Within r2SCAN, CuGaAl (R-3m) is found to have a volume of 15.7 Å³/atom.
InOCl (Pmmn) was studied in r2SCAN, where its volume equals 20.3 Å³/atom.
Fe2PdSb2Te4 (P2_1/c) was studied in r2SCAN+rVV10, where its volume equals 23.1 Å³/atom.
CsBaPt2 (Pmmn) was studied in PBE, where its volume equals 34.1 Å³/atom.
BaPbTi2O6 (Pmm2) was studied in r2SCAN, where its volume equals 13.0 Å³/atom.
Li2GeO3 (Cmc2_1) was studied in r2SCAN, where its volume equals 10.6 Å³/atom. In experiments on it, the volume is 10.66 Å³/atom (diffraction).
Ni4Ga5Sb (P3m1) was studied in r2SCAN, where its volume equals 14.4 Å³/atom.
Na2PtGa (F-43m) was studied in r2SCAN+rVV10, where its volume equals 17.3 Å³/atom.
LiGa3O5 (Cm) was studied in r2SCAN, where its volume equals 9.9 Å³/atom.
Within r2SCAN+rVV10, KRuAs (P4/nmm) is found to have a volume of 22.6 Å³/atom.
La2Ru2Al (Cmce) was studied in r2SCAN, where its volume equals 22.2 Å³/atom.
Within r2SCAN, BaSrSi2O6 (P21) is found to have a volume of 15.2 Å³/atom.
Within r2SCAN, HfInB (P-3m1) is found to have a volume of 16.3 Å³/atom.
Zn3SbI3 (R3m) was studied in r2SCAN+D4, where its volume equals 32.8 Å³/atom.
Cs2CaTe2 (P-3m1) was studied in r2SCAN+rVV10, where its volume equals 43.6 Å³/atom.
EuPdCu4 (P-6m2) was studied in r2SCAN, where its volume equals 15.8 Å³/atom.
Within r2SCAN+rVV10, Na2Eu2Ir (P-3m1) is found to have a volume of 36.0 Å³/atom.
Within r2SCAN, NiThN2 (Cmcm) is found to have a volume of 13.6 Å³/atom.
Within r2SCAN+rVV10, Si2N3H (Cmc2_1) is found to have a volume of 9.9 Å³/atom.
Within PBEsol, Sr2TiGeO6 (Fm-3m) is found to have a volume of 11.4 Å³/atom.
Within r2SCAN+rVV10, Li2Ba3HfSi3 (Pmmn) is found to have a volume of 27.7 Å³/atom.
Within r2SCAN+rVV10, vacancy-ordered double perovskite K2PdCl6 (Fm-3m) is found to have a volume of 24.7 Å³/atom. As measured, K2PdCl6 (Fm-3m) has a volume of 24.86 Å³/atom (diffraction).
Within PBE, ThSn2 (Cmcm) is found to have a volume of 28.6 Å³/atom. As measured, it has a volume of 27.79 Å³/atom (diffraction).
RuBe2Si (Fm-3m) was studied in r2SCAN, where its volume equals 10.3 Å³/atom.
Within r2SCAN, Bi2TeO6 (Cmce) is found to have a volume of 13.4 Å³/atom.
MgTeO4 (Cmmm) was studied in r2SCAN+rVV10, where its volume equals 11.0 Å³/atom.
Within r2SCAN, Sr3BeO3Te (P6_3/mmc) is found to have a volume of 22.3 Å³/atom.
Th2Os2Pb (Cmmm) was studied in r2SCAN, where its volume equals 24.4 Å³/atom.
Within r2SCAN, Ba3Cu2As2F2 (R-3m) is found to have a volume of 23.4 Å³/atom.
kieserite-type MgSeO4·H2O (C2/c) was studied in r2SCAN, where its volume equals 10.7 Å³/atom.
CaZrNb2N4 (R-3m) was studied in PBE, where its volume equals 11.8 Å³/atom.
Ba2BiNiO6 (Fm-3m) was studied in r2SCAN, where its volume equals 13.6 Å³/atom.